First-principles data

We ran vdW-DF-cx on orthorhombic FeKO₂ (space group Pbca) and found that its spin moment of Fe is 3.15 μB. In experiments on it, the ordered moment is 3.91 μB (for Fe, neutron powder diffraction).